r²SCAN run on Li2LuYSe4 in P2/m finished: average distance from the Lu site to its 6 nearest neighbors = 2.812 angstrom
r²SCAN run on Cd2HgMgSe4 in Pmm2, keeping the Cd2HgMgS4 lattice finished: calculated VBM–CBM gap = 1.24 eV
SevenNet-0 (machine-learned potential) run on HfPt2Cu in I4/mmm finished: single-crystal elastic constant C44 = 48.84 GPa, ν (Hill average) = 0.412, longitudinal wave speed cL in a polycrystal = 4.033 km s⁻¹, vt (polycrystal) = 1.558 km s⁻¹, elastic Debye temperature θD = 209.4 K
optB88-vdW run on ZrSi4C5 in P3m1 finished: CBM effective mass = 0.66 m₀
rev-vdW-DF2 run on 2H-WS2 in P63/mmc, +4.5% shear strain between [0001] and [1-100] (remark: without LO-TO splitting) finished: maximum zone-center phonon frequency (no LO-TO splitting) = 433 cm⁻¹ [measured: unstrained WS2 (P63/mmc): highest zone-centre phonon 438.3 cm⁻¹ (powder, 300 K, infrared reflectance)]
PET-OMAD-S (machine-learned potential) run on PdNiGe in P4/nmm, under biaxial strain of -0.75% in the (110) plane finished: atomic volume = 13.1 A^3/atom
vdW-DF-C09 run on Al3NPAs in Imm2, uniaxial [010] strain of -1% finished: atomic volume = 17.4 A^3/atom
GGA-PBEsol run on Sc2TiZnN in P4/mmm finished: atomic volume = 15.4 A^3/atom
EAM (force field) run on Ta6AgPd3 in Amm2 finished: bulk modulus = 157 GPa
BEEF-vdW run on Y2AuIn in P4/mmm finished: DOS within ~0.2 eV of EF = 0.670 states/eV per atom
PBEsol+SOC run on VRh2Pd in P4/mmm finished: avg. Fermi velocity vF = 2.850 10⁵ m/s
vdW-DF2 run on ZnO in F-43m, -0.8% biaxial strain in the (110) plane finished: calculated Eg^dir = 0.620 eV [measured: unstrained ZnO (zinc blende, F-43m): band gap 3.27 eV]
rev-vdW-DF2 run on Mn2Fe3 in C2/m (remark: doubtful: it includes the strain energy of another functional's geometry) finished: E_f = 0.08 eV atom⁻¹
PBEsol+D3(BJ) run on LaFBr2 in P6_3/mmc, +1.5% strain along [11-20], no Poisson relaxation (remark: doubtful: it relaxed to a cell whose proportions differ from the given one's by over 8%; without LO-TO splitting) finished: maximum zone-center phonon frequency (no LO-TO splitting) = 327 cm⁻¹
GGA-PBEsol run on CoPt2Si6 in P-3m1 finished: softest optical mode frequency at q = 0 (negative if unstable) = 48.41 cm⁻¹, phonon-limited in-plane resistivity ρab at 300 K = 12.20 μΩ-cm, ρc (phonon-limited, 300 K) = 17.36 μΩ-cm, electron-phonon mass enhancement parameter λ = 0.271, electron mean free path λ (300 K) = 15.02 nm
PBEsol+SOC run on MnIrCoGe in F-43m, 3 GPa finished: magnetization M = 1.24 Bohr magnetons per atom